{"compound": "LaIrSi3", "space_group": "I4mm", "system": "-0.75% biaxial strain in the (110) plane", "method": "r2SCAN", "V/N [Å^3/atom]": 18, "experimental value": "unstrained LaIrSi3 (I4mm): volume = 17.99 Å³/atom (diffraction)"}
{"compound": "InS", "space_group": "F-43m, No. 216", "method": "r2SCAN", "mass density [g/cm3]": 3.998, "mean nearest-neighbor separation [angstrom]": 2.706, "lattice constant a [angstrom]": 6.249, "shortest In–X distance (X any atom) [angstrom]": 2.706, "experimental value": "InS (orthorhombic, Pnnm): density = 5.2 g/cm³ (298 K)"}